Calculated properties

Y2C (R-3m), at 6 GPa; DFT (r2SCAN); ab-plane electron-phonon resistivity at room temperature 45.88 uOhm cm; c-axis electron-phonon resistivity at room temperature 107.5 uOhm cm; electron-phonon coupling constant λ 0.303; mean free path of electrons at room temperature 3.810 nm; vs observed: Y2C (R-3m) at ambient pressure: resistivity 217 μΩ cm (polycrystal, 300 K)
cubic B4SbP3 (P-43m, #215); PET-OMAD-S (machine-learned potential); longitudinal sound velocity v_l (polycrystalline) 8.299 km s⁻¹; aggregate shear-wave velocity V_S 5.121 km s⁻¹; Debye temperature from elastic constants 716.8 K
cubic MoNiAl2 (Fm-3m, #225); DFT (PBEsol); bulk elastic modulus 168 GPa
cubic TaV (Pm-3m, #221); DFT (PBE); D(E) averaged from about 0.4 eV below to about 0.4 eV above E_F 1.573 states/eV per atom; alloy formation energy referenced to the Im-3m phases of vanadium and tantalum 20.68 meV per atom